DFT results

When BaMgAg5P2 in P4/mmm is calculated with r2SCAN (remark: doubtful), the mean density of states in a window of roughly ±0.2 eV centred on EF is 0.255 states/eV per atom.
We ran PBEsol on YbYO4 in Cm and found that its ρ is 7.368 g cm⁻³, its mean distance to the closest neighbouring atom is 1.965 Å, its lattice parameter a is 6.709 Å, its lattice parameter b is 3.643 Å, its c is 6.045 Å and its ∠(a, c) of the conventional cell is 96.13 °.
We ran HSE06 on Pb5CdSeTe5 in P3m1 ((0001) plane strained biaxially by -2.4%, remaining dimensions unchanged) and found that its electron band mass is 0.20 mₑ.
When CH4N2Se in P21212 (at p = 1 GPa) is calculated with HSE06+D3 (remark: doubtful: two programs disagree under rVV10), the lattice parameter a is 3.956 Å, the lattice parameter b is 7.859 Å and the relative change in volume ΔV/V0 is -8.508 %.
When unstrained SrTa4O11 (P6322) is measured, the volume is 13.05 Å³/atom (295 K, diffraction). We ran MACE-MPA-0 (machine-learned potential) on SrTa4O11 in P6322 (-1% uniaxial strain along [1-100]) and found that its V/N is 13.4 Å³/atom.
We ran HISS on CoSn4 in P4/nbm (biaxially strained by +1% in the (001) plane) (remark: doubtful: the cells may differ in a second way, such as a distortion that only some of them made, so their differences needn't come from the stated change) and found that its V/N is 21.7 Å³/atom.
When CrCu2 in I4/mmm is calculated with PET-OMat-S (machine-learned potential), the compression modulus is 113 GPa.
We ran r2SCAN-L on body-centered cubic Mo (biaxially strained by -1.5% in the (111) plane) and found that its mean density of states in a window of roughly ±0.2 eV centred on EF is 0.614 states/eV per atom, its mean magnitude of the group velocity on the Fermi surface is 7.936 10⁵ m/s, its energy relative to the unstrained structure is 9.920 meV per atom and its ⟨σ∥⟩ (tension positive) is -6.334 GPa.
When Cd5Be3S7Te in Cm (-1% axial strain in the [010] direction) is calculated with r2SCAN, the V/N is 21.6 Å³/atom.
We ran MS1 on CdMn2O4 in Imma and found that its maximum spin magnetic moment on a single atom is 4.414 Bohr magnetons.
In experiments on Ge (Fd-3m), the shear modulus is 56.4 GPa (isotropic-solid value) and the Young's modulus is 131.9 GPa (298 K). When Ge in P43212 is calculated with Tersoff (force field), the polycrystalline shear modulus in the Voigt-Reuss-Hill approximation is 22.03 GPa, the Hill-averaged Young's modulus is 54.14 GPa, the elastic constant C11 is 87.89 GPa, the elastic constant C12 is 36.90 GPa, the elastic constant C13 is 16.67 GPa and the elastic constant C33 is 31.52 GPa.
When ZrPd3Si5 in Imm2 is calculated with MACE-MPA-0 (machine-learned potential), the V/N is 17.3 Å³/atom.
When KNaBeGeCl6 in R3 (biaxially strained by +2% in the (0001) plane) is calculated with HSE06, the calculated Eg (direct) is 5.327 eV, the energy relative to the unstrained structure is 1.123 meV per atom and the ⟨σ∥⟩ (tension positive) is 0.338 GPa.
We ran r2SCAN on Ba3SiO in Imma and found that its formation energy is -1.42 eV atom⁻¹.
When CsKIn2O2 in Cm is calculated with PBEsol, the electron band mass is 0.44 mₑ.
We ran PBEsol on Cu2CoHfSe4 in I-42m and found that its formation energy is -0.37 eV atom⁻¹.
When alpha-CO is calculated with PET-OMAD-S+D3(BJ) (machine-learned potential), the V/N is 21.2 Å³/atom.
When YHf2Al4 in I4/mmm (-1.6% biaxial strain in the (001) plane) is calculated with BEEF-vdW (remark: doubtful: the average over energy may be far from the value at the Fermi level itself, and can even change the other way), the mean density of states in a window of roughly ±0.2 eV centred on EF is 0.773 states/eV per atom.
We ran PBEsol on Ru4CuAl5 in P4/mmm (-1.5% axial strain in the [100] direction) and found that its calculated bandgap is 0.00 eV.
We ran DSH on Cs2TiI3Cl3 in Fmm2 and found that its calculated Eg (direct) is 3.357 eV.
We ran M08-HX on C6H4INO2 in P-1 (at p = 1.5 GPa) and found that its calculated Eg (direct) is 5.939 eV.
Experimentally, C18H10F3NO6S4 (P-1) has a volume of 11.74 Å³/atom (300 K, diffraction). When C18H10F3NO6S4 in P-1 is calculated with rVV10, the V/N is 11.4 Å³/atom.
We ran rVV10 on C4H8N2O2Se in P-1 (biaxially strained by +0.5% in the (010) plane) (remark: doubtful) and found that its electron band mass is 3.35 mₑ.
We ran SCAN on In2SnS5 in P1 and found that its electron band mass is 0.31 mₑ.
When TiMnCoGa in F-43m (-0.8% biaxial strain in the (001) plane) is calculated with AM05, the net magnetization is 0.00 μB/atom.
When MnCuSn in I4mm (at p = 8 GPa) is calculated with SevenNet-l3i5 (machine-learned potential) (remark: doubtful: it relaxed to a cell whose proportions differ from the given one's by over 8%), the V/N is 14.9 Å³/atom.
As measured, PdTe (P63/mmc) has a formation enthalpy of -37.7 kJ/mol (kotulskite, 298.15 K). We ran PBEsol on kotulskite (PdTe) in P63/mmc and found that its formation energy is -0.38 eV atom⁻¹.
We ran r2SCAN-L on Sr5Ca in P4/mmm and found that its V/N is 51.9 Å³/atom.
As measured, unstrained HfO2 (monoclinic, P21/c) has a smallest direct gap of 5.61 eV (powder, 300 K, diffuse reflectance). When cotunnite HfO2 in Pnma (+1% axial strain in the [010] direction) is calculated with GW (G₀W₀@HSE06), the calculated Eg (direct) is 5.335 eV and the median energy of optical transitions is 10.84 eV.
We ran r2SCAN on PtAu2Cu4 in Cmmm and found that its mean density of states in a window of roughly ±0.2 eV centred on EF is 0.309 states/eV per atom.
Measurements on CoFe (Pm-3m) find an ordered moment of 3.05 μB (ordered CsCl type, for Fe, approximate). We ran r2SCAN on B2 CoFe in Pm-3m and found that its mean density of states in a window of roughly ±0.2 eV centred on EF is 0.387 states/eV per atom, its mean magnitude of the group velocity on the Fermi surface is 5.535 10⁵ m/s, its spin polarization near the Fermi level is -28.53 % and its maximum spin magnetic moment on a single atom is 3.045 Bohr magnetons.
When MoPd7 in P-6m2 is calculated with r2SCAN, the ρ is 11.73 g cm⁻³, the mean distance to the closest neighbouring atom is 2.735 Å, the lattice parameter a is 5.536 Å, the c is 4.486 Å and the mean Pd-site bond distance (CN = 12) is 2.762 Å.